r2SCAN+U predicts that Sr₂CoMnO₆ [I4/mmm] has a formation enthalpy of -2.2 eV per atom.
PBE gives Pb₃O₂(TeO₃) [Cmc2₁] a formation enthalpy of -1.1 eV per atom.
r2SCAN predicts that MgZnBe₂Se₄ [I-4] has an electronic contribution to the dielectric constant from r2SCAN of 5.47.
r2SCAN+rVV10 predicts that layered perovskite K₂MgF₄ has a modulus of rigidity (G) of 29 GPa and an elastic modulus of 74 GPa.
r2SCAN+U predicts that LiFeSiO4 [Pna21] has a net spin moment of 0.0 μ_B/atom.
r2SCAN+rVV10 gives Tl₅Nb₂S₄Br₉ [Immm] a net spin moment of 0.0 μ_B/atom.
r2SCANh predicts that LuCd₂TaO₆ [R3] has a mean atomic volume of 13 Å³ per atom.
HSE06 predicts that Ni₂Mn₃Ti₃O₁₂ [R3] has a bandgap calculated with the HSE06 hybrid functional of 2.40 eV.
PBE predicts that BaEu2Au2As2 [Immm] has a mean atomic volume of 27 Å³ per atom.
r2SCAN+rVV10 predicts that Ba₂AuBi [Fm-3m] has a net spin moment of 0.0 μ_B/atom.
HSE06 gives Ba₂Mn₃As₄ [Imm2] a computed minimum direct energy gap of 0.53 eV.
r2SCAN+rVV10 gives Ba₂Ge [P-62m] a volumetric mass density of 5.09 g/cm3, a cohesive energy of 3.46 eV per atom and a density of states at the Fermi level of 0.02 per eV per atom.
PBE gives MnFePt₂ [Pmmm] a volumetric mass density of 14.58 g/cm3, an energy relative to the most stable decomposition products of 15 meV atom⁻¹, a cohesive energy of 5.31 eV per atom and a density of states at the Fermi level of 0.54 per eV per atom.
r2SCAN gives ZrNiAs [Pnma] a volumetric mass density of 8.13 g/cm3, an energy relative to the most stable decomposition products of 2 meV atom⁻¹, a cohesive energy of 5.36 eV per atom and a density of states at the Fermi level of 0.44 per eV per atom.
Experimentally, KBiP2S6 (P21) has a band gap of 2.3 eV (powder, 295 K, UV-vis diffuse reflectance). HSE06 gives KBiP₂S₆ [P2₁] a computed bandgap energy of 3.1 eV.
HSE06 gives Na₃RhH₄ [Cmcm] a computed bandgap energy of 1.5 eV.
PBE gives NaSiBO4 [I-4] a computed bandgap energy of 5.8 eV.
r2SCAN gives CaCoN [P4/mmm] a computed minimum direct energy gap of 0.21 eV.
In the lab, LaGaO3 (orthorhombic perovskite, Pnma) shows a band gap of 4.4 eV. PBE gives rhombohedral perovskite LaGaO₃ a computed minimum direct energy gap of 3.48 eV.
r2SCAN gives MgV2H7 [I4mm] a largest atom-resolved magnetic moment of 1.50 μB, a net magnetization of 0.00 T and a modulus of the electron spin polarization P(E_F) of 0.0 %.
r2SCAN gives Ba2La3As4 [P63/mcm] a net spin moment of 0.0 μ_B/atom.
PBE gives RbMnCrF₆ [F-43m] a mean atomic volume of 15 Å³ per atom.
PBE predicts that Dy₅Ge₃As [P6₃/mcm] has a volumetric mass density of 8.41 g/cm3, an energy relative to the most stable decomposition products of 94 meV atom⁻¹ and a density of states at the Fermi level of 0.29 per eV per atom.
PBE+U gives layered LiVO2 [R-3m] an electronic dielectric constant of 5.23, a lowest optical phonon frequency at Γ of 205 1/cm and a highest zone-centre phonon wavenumber with the longitudinal-optical (LO) correction of 656 1/cm.
PBE gives TiAl8 [I4/mmm] a formation enthalpy of -0.1 eV per atom.
r2SCAN gives K₈Cu₃O₈ [P-1] a net spin moment of 0.1 μ_B/atom.
r2SCAN predicts that CsMn2AsPo [I4mm] has a mean atomic volume of 31 Å³ per atom.
r2SCAN+rVV10 gives Nb₃Se₂I₄ [Cc] a formation enthalpy of -0.7 eV per atom.
PBE predicts that rhombohedral CsGeBr₃ has a volumetric mass density of 3.87 g/cm3 and a cohesive energy of 2.86 eV per atom.
r2SCAN predicts that KSn [C2/c] has a net spin moment of 0.0 μ_B/atom.
r2SCAN+U fit to orders, Monte Carlo predicts that MgTiMo2O6 [Imm2] (transition: Néel) has a Néel point from a spin-model fit to magnetic orders of 77 K.
r2SCAN+U gives PbVF6 [Fm-3m] a computed bandgap energy of 1.4 eV.